{"formula": "AlAg3La2", "sg": "Cm", "xc": "PET-OMat-S (machine-learned potential)", "remark": "without LO-TO splitting", "highest zone-center phonon [cm⁻¹]": 236}
{"formula": "PtMoS2Te2", "sg": "P3m1", "xc": "r²SCAN+rVV10", "remark": "without LO-TO splitting", "highest zone-center phonon [cm⁻¹]": 280}
{"formula": "Al2In4PSb5", "sg": "P3m1", "xc": "r²SCAN", "remark": "without LO-TO splitting", "highest zone-center phonon [cm⁻¹]": 335}
{"formula": "HfZr2TiN4", "sg": "Pmmm", "xc": "GGA-PBEsol", "remark": "without LO-TO splitting", "highest zone-center phonon [cm⁻¹]": 586}
{"formula": "WZ indium phosphide", "case": "strained +4.5% in shear between [11-20] and [0001]", "xc": "Vashishta (force field)", "remark": "without LO-TO splitting", "highest zone-center phonon [cm⁻¹]": 351, "measured": "unstrained InP (zinc blende (B3), F-43m): highest zone-centre phonon 306.9 cm⁻¹ (confocal micro-Raman)"}
{"formula": "Au3Cu5", "sg": "Cmmm", "xc": "GGA-PBEsol", "remark": "without LO-TO splitting", "highest zone-center phonon [cm⁻¹]": 214}
{"formula": "MoTaTi6Ge4", "sg": "C2/m", "xc": "r²SCAN", "remark": "without LO-TO splitting", "highest zone-center phonon [cm⁻¹]": 321}
{"formula": "Ir6TiHfSc4", "sg": "C2/m", "case": "biaxial ε∥ = -1%, (100) plane", "xc": "r²SCAN", "remark": "without LO-TO splitting", "highest zone-center phonon [cm⁻¹]": 300}
{"formula": "GaScCu2S4", "sg": "I-4", "xc": "MACE-MPA-0 (machine-learned potential)", "remark": "without LO-TO splitting", "highest zone-center phonon [cm⁻¹]": 333}
{"formula": "V3ZrC4", "sg": "Pm-3m", "xc": "GGA-PBEsol", "remark": "without LO-TO splitting", "highest zone-center phonon [cm⁻¹]": 805}
{"formula": "Cd3Mg2STe4", "sg": "R3m", "xc": "PET-OMAD-S (machine-learned potential)", "remark": "without LO-TO splitting", "highest zone-center phonon [cm⁻¹]": 289}
{"formula": "AlGa2Ir3", "sg": "P4/mmm", "case": "biaxial ε∥ = -0.75%, (001) plane", "xc": "HSE", "remark": "without LO-TO splitting", "highest zone-center phonon [cm⁻¹]": 394}